{"compound": "tetragonal RbI2", "space_group": "#139", "method": "PBEsol", "volume per atom [Å3/atom]": 47.6}
{"compound": "cubic SnSe2", "space_group": "#227", "method": "HSE06", "volume per atom [Å3/atom]": 27.1, "measured": "SnSe2 (P-3m1): volume = 25.73 Å³/atom (diffraction)"}
{"compound": "tetragonal KSe8", "space_group": "#119", "method": "PBEsol", "volume per atom [Å3/atom]": 33.6}
{"compound": "BaIr2Sb2", "space_group": "I4/mmm", "method": "HSE06", "volume per atom [Å3/atom]": 24.6}
{"compound": "VMoSi3Ge", "space_group": "Cm", "method": "PET-OMat-S (machine-learned potential)", "volume per atom [Å3/atom]": 13.7}
{"compound": "MgSe", "space_group": "P42/mnm", "method": "r²SCAN", "volume per atom [Å3/atom]": 27.3}
{"compound": "monoclinic SrO2", "space_group": "#15", "method": "r²SCAN+rVV10", "volume per atom [Å3/atom]": 14.6, "measured": "SrO2 (I4/mmm): volume = 13.76 Å³/atom (diffraction)"}
{"compound": "tetragonal LaTaNbIr2", "space_group": "#119", "method": "PBEsol", "volume per atom [Å3/atom]": 20.8}
{"compound": "monoclinic HfZr2PtS8", "space_group": "#12", "method": "r²SCAN", "volume per atom [Å3/atom]": 22.4}
{"compound": "cubic TaAuCuZn", "space_group": "#216", "method": "r²SCAN+SOC", "volume per atom [Å3/atom]": 15.2}
{"compound": "tetragonal Ga3BP4", "space_group": "#115", "method": "MACE-MPA-0+D3(BJ) (machine-learned potential)", "volume per atom [Å3/atom]": 17.7}
{"compound": "tetragonal Mg4Al", "space_group": "#87", "method": "r²SCAN", "volume per atom [Å3/atom]": 21.1}
{"compound": "SnTaNbS5O", "space_group": "Cm", "method": "PBEsol", "volume per atom [Å3/atom]": 21.2}
{"compound": "tetragonal Au5Sn2", "space_group": "#123", "method": "PBEsol", "volume per atom [Å3/atom]": 19.9}
{"compound": "orthorhombic HgCdSe2", "space_group": "#26", "method": "OFR2", "volume per atom [Å3/atom]": 28.7}
{"compound": "GeSi5C2", "space_group": "Pmm2", "system": "+2.4% uniaxial strain along [100]", "method": "GFN1-xTB (tight binding)", "volume per atom [Å3/atom]": 16.3}